[rev-vdW-DF2] trigonal ordered SnZnTe0.5S0.5Se (P3m1, no. 156), (2,2) superlattice: ΔEf = -0.38 eV/atom
[DFT-r2SCAN] orthorhombic AuRhSr4 (Pmmn, no. 59), (2,2) superlattice: D(E) averaged from about 0.4 eV below to about 0.4 eV above EF = 0.391 states/eV per atom
[DFT-PBEsol] Ti2Ta2GeSi (P4mm): D(E) averaged from about 0.4 eV below to about 0.4 eV above EF = 0.599 states/eV per atom
[TM] tetragonal BCLaRh (P4/nmm, no. 129): average volume per atom = 14.6 Å³ per atom
[TASK] Ba2CPNI2 (Cm) (remark: doubtful): directionally averaged hole effective mass (harmonic mean) = 1.751 m_0
[r2SCAN+D3(BJ)] trigonal NbS2Se2W (P3m1, no. 156), (4,4) superlattice: ΔEf = -0.93 eV/atom
[MACE-MPA-0 (machine-learned potential)] Rh2AlIn (Fm-3m), 1 + 1 superlattice: average volume per atom = 15.3 Å³ per atom
[PBEsol+DMFT] hexagonal CrMg2MoN4 (P-6m2, no. 187), (1,1) superlattice: calculated band-gap energy = 0.00 eV
[TPSS] Ga2RuIr (Fm-3m): D(E) averaged from about 0.4 eV below to about 0.4 eV above EF = 0.374 states/eV per atom
[GAM] BaSrOTe (P4/nmm), 1 + 1 superlattice: CBM effective mass = 0.39 m_0
[DFT-PBEsol] orthorhombic IrNbSi (Pnma, no. 62): ΔEf = -0.91 eV/atom
[LAK] CaClSTl, two-dimensional structure, bilayer, 0° twist, Tl atop Cl (remark: doubtful): EA = 6.22 eV
[WC] rhombohedral NaSe2Tb (R-3m, no. 166): net spin moment = 1.50 μB/atom
[DFT-PBEsol] delafossite AgAlO2 (R-3m, no. 166): CBM effective mass = 0.50 m_0
[TPSS] anti-CdI2-type Ti2O (P-3m1) (remark: doubtful: it includes the strain energy of another functional's geometry): ΔEf = -1.88 eV/atom
[AM05] trigonal C3Hf2Y (P-3m1, no. 164) (remark: doubtful: it includes the strain energy of another functional's geometry): ΔEf = -0.68 eV/atom
[DFT (LDA)] cubic IrNiSc2 (Fm-3m, no. 225): D(E) averaged from about 0.4 eV below to about 0.4 eV above EF = 0.541 states/eV per atom
[PET-MAD-S 1.6 (machine-learned potential)] orthorhombic C2HfSi (Pmc21, no. 26): average volume per atom = 12.7 Å³ per atom
[SCAN] tetragonal ordered KAu2As0.5P0.5 (I-4, no. 82), (1,1) superlattice: directionally averaged hole effective mass (harmonic mean) = 0.280 m_0
[DFT-HSE06] chalcopyrite AgAlS2: ΔEf = -0.89 eV/atom
[r2SCAN+D3(BJ)] HNbS2, two-dimensional structure, bilayer, 0° twist, S atop H: EA = 4.34 eV
[GAM] tetragonal InN (P42/mnm, no. 136): average volume per atom = 17.3 Å³ per atom [experimental value: InN (P63mc): volume = 15.39 Å³/atom (diffraction)]
[DFT-PBEsol] tetragonal AuCu2GaSe4 (I-42m, no. 121): average volume per atom = 21.8 Å³ per atom
[DFT-HSE06] tetragonal C2NbV (P4/mmm, no. 123), (1,1) superlattice: calculated band-gap energy = 0.00 eV